BaSrSnTe3 (C2/m) by DFT-PBEsol => volume 37 Å³ per atom
rhombohedral HfMoGe2 (#166) by DFT (r2SCAN) => volume 18 Å³ per atom
rhombohedral dizirconium carbide (#166) by hybrid DFT (HSE06) => volume 17 Å³ per atom
monoclinic Ag2HgGeTe3S (#8) by DFT-PBEsol => volume 29 Å³ per atom
hexagonal cobalt(II) telluride (#194) by DFT-PBEsol => volume 17 Å³ per atom
triclinic AgAuSn4Bi6 (#1) by HISS => volume 37 Å³ per atom
MoCu (Pmma) by DFT-PBEsol => volume 13 Å³ per atom
L12 NbRu3, +2% axial strain in the [001] direction by PET-OMAD-S (machine-learned potential) => volume 14 Å³ per atom
rhombohedral In5NP2As2 (#160), pressure: 4 GPa by hybrid DFT (HSE06) => volume 23 Å³ per atom
tetragonal MgIn2SnS4 (#121) by r²SCAN+rVV10 => volume 24 Å³ per atom
SiTe (Cmc21) by optB88-vdW => volume 30 Å³ per atom
cubic ordered Cs0.5K0.5TaO3 (#225) by DFT-PBEsol => volume 13 Å³ per atom
trigonal ZrNb3Al2C2 (#156) by DFT (r2SCAN) => volume 15 Å³ per atom
tetragonal CaNiZnAl2 (#107) by hybrid DFT (HSE06) => volume 18 Å³ per atom
tetragonal K2TlVSe4 (#121), -2% axial strain in the [001] direction by DFT-PBEsol => volume 29 Å³ per atom
monoclinic ordered Cs0.5K0.5SbO2 (#5) by DFT (r2SCAN) => volume 23 Å³ per atom
rhombohedral Y2Ru3Pt (#166) by DFT-PBEsol => volume 17 Å³ per atom
trigonal GaB2Sb3 (#156) by rMS-RPBEl => volume 22 Å³ per atom
CsSrTlCl6 (P312) by DFT-PBEsol => volume 37 Å³ per atom
monoclinic AgInSeS (#6) by PET-OMat-S (machine-learned potential) => volume 27 Å³ per atom
monoclinic iodine monobromide (#14) by DFT (LDA) => volume 33 Å³ per atom
tetragonal ordered Zr2Si0.25Ge0.75 (#89) by DFT-PBEsol => volume 19 Å³ per atom
MoP (P63/mmc) by hybrid DFT (HSE06) => volume 14 Å³ per atom; vs lab value: MoP (P-6m2): volume = 14.35 Å³/atom (diffraction)
Be2Pb2P3Sb (C2) by DFT-PBEsol => volume 22 Å³ per atom
BaCa4Cd (P4/mmm), -1.5% biaxial strain in the (001) plane by r²SCAN+D3(BJ)+SOC => volume 40 Å³ per atom
orthorhombic Hf2CrN3 (#71), (001)-plane biaxial strain: +1.5% by DFT-PBEsol => volume 11 Å³ per atom
trigonal ordered Mg0.25Cd0.75Te (#156) by DFT (r2SCAN) => volume 35 Å³ per atom
rhombohedral ordered CdS0.25Se0.25Te0.5 (#160) by Stillinger-Weber (force field) => volume 30 Å³ per atom
monoclinic yttrium disulfide (#12) by DFT-PBEsol => volume 22 Å³ per atom
NaGdSe2 (R-3m), -1.6% biaxial strain in the (0001) plane by PET-OMat-S (machine-learned potential) => volume 26 Å³ per atom
CdTlAs3O6 (R3) by DFT-PBEsol => volume 19 Å³ per atom
tetragonal SrZrCu2 (#123) by hybrid DFT (HSE06) => volume 22 Å³ per atom